## Si4C3Ge in P-4m2
PET-OMAD-S (machine-learned potential) results
average volume per atom: 12.4 Å³/atom

## CdZnS2 in R3m
PBEsol+U results
average volume per atom: 22.0 Å³/atom

## Cd3SSe2 in I-4m2
PBEsol results
average volume per atom: 27.0 Å³/atom

## Sr2RuHfO6 in I4/m
LDA results
average volume per atom: 12.4 Å³/atom

## PdNiGeSi in Pm
r²SCAN results
average volume per atom: 14.1 Å³/atom

## YSc2Al2N5 in R3m, at 6 GPa
PBE results
average volume per atom: 10.6 Å³/atom

## Li4HfCO6 in C2, at 16 GPa
PET-OMat-S (machine-learned potential) results
average volume per atom: 9.1 Å³/atom

## Ag4CuInSn2 in Pm, -3% (010) biaxial strain
PET-OMat-S (machine-learned potential) results
average volume per atom: 19.6 Å³/atom

## ScLuO3 in P3m1, +1.2% (0001) biaxial strain
PBE results
average volume per atom: 12.1 Å³/atom

## LuTiSeO6 in P312, at 8 gigapascals
SevenNet-l3i5 (machine-learned potential) results
average volume per atom: 11.4 Å³/atom

## CsLaTiNbO6 in F-43m
SevenNet-0 (machine-learned potential) results
average volume per atom: 13.5 Å³/atom

## HfZrSe2Te2 in Pm, -1.6% uniaxial strain along [001]
PBE+D3(BJ) results
average volume per atom: 26.2 Å³/atom

## B2 CdAg
optB88-vdW results
average volume per atom: 19.8 Å³/atom
experiment: volume = 18.46 Å³/atom (diffraction)

## orthorhombic PtSi in Pnma, +2.4% biaxial strain in the (001) plane
MACE-MPA-0 (machine-learned potential) results
average volume per atom: 15.5 Å³/atom
experiment: unstrained PtSi (Pnma): volume = 14.79 Å³/atom (diffraction)

## Nd2VB2 in Pnma
PBE results
average volume per atom: 20.3 Å³/atom

## BiSb in R3m
rSCAN results
average volume per atom: 34.4 Å³/atom

## ZnSc2O4 in Fd-3m, -2% biaxial strain in the (001) plane
r²SCAN+D3(BJ) results
average volume per atom: 11.5 Å³/atom

## AlB2P2As in P3m1, +1% biaxial strain in the (10-10) plane
r²SCAN results
average volume per atom: 15.3 Å³/atom

## InSn in P63/mmc, +0.5% (11-20) biaxial strain
MACE-MPA-0 (machine-learned potential) results
average volume per atom: 29.7 Å³/atom

## ordered Si0.5Ge0.5 in P3m1
PBEsol results
average volume per atom: 21.3 Å³/atom

## LiCoNbO4 in P4322
PET-OMat-S (machine-learned potential) results
average volume per atom: 11.4 Å³/atom

## ordered Hg0.5Cd0.5Se in P3m1, at 2 gigapascals
MACE-MPA-0 (machine-learned potential) results
average volume per atom: 29.3 Å³/atom

## CoAg2Cu in Pmm2
EAM (force field) results
average volume per atom: 14.6 Å³/atom

## NbSbO5 in Cc, -2.4% (001) biaxial strain
PBE results
average volume per atom: 11.9 Å³/atom

## Co2NiSi6 in I4/mmm, +1% uniaxial strain along [110]
GFN1-xTB (tight binding) results
average volume per atom: 14.0 Å³/atom

## TiZrCN in R3m
r²SCAN results
average volume per atom: 11.2 Å³/atom

## K2TeBrF6 in Fm-3m, at 4 GPa
LDA results
average volume per atom: 19.0 Å³/atom

## Cs2LiLaCl6 in I4/mmm
CHGNet 0.3.0 (machine-learned potential) results
average volume per atom: 32.0 Å³/atom

## ZrN in P-6m2
MACE-MPA-0 (machine-learned potential) results
average volume per atom: 12.4 Å³/atom
experiment: ZrN (Fm-3m): volume = 11.99 Å³/atom (diffraction)

## FePdNi in Imm2, ε_[010] = -3%, uniaxial
MACE-MPA-0 (machine-learned potential) results
average volume per atom: 13.0 Å³/atom

## CrMoB4 in P-6m2
PBEsol results
average volume per atom: 8.4 Å³/atom

## Y2ScGaN4 in I4/mmm
SevenNet-l3i5 (machine-learned potential) results
average volume per atom: 13.1 Å³/atom